Q: What does r2SCAN give for interstitial S in SrPr4Sn15 [P4/mmm] (remark: with one Sn atom pushed out of its site, with the framework broken)?
A: The binding energy Eb of one inserted S atom is 0.78 eV.

Task: estimate the r2SCAN result for honeycomb layered Na3BiNi2O6.
Answer: largest atomic magnetic moment 1.65 μB, volume magnetization μ0M 0.00 T and min(E_non-FM) − EFM -2 meV per magnetic atom
As measured, it has an ordered moment of 2.16 μB (for Ni, 2 K, saturation magnetisation per Ni above 8.3 T).

Q: What does r²SCAN+rVV10 give for double perovskite LiBa2ReO6 [Fm-3m, #225]?
A: The total magnetic moment per atom is 0.00 μB/atom.

Task: estimate the HSE06 result for a neutral O vacancy in AgZn2O(BO3) [P21/c, #14] (O-rich conditions).
Answer: defect formation energy 4.18 eV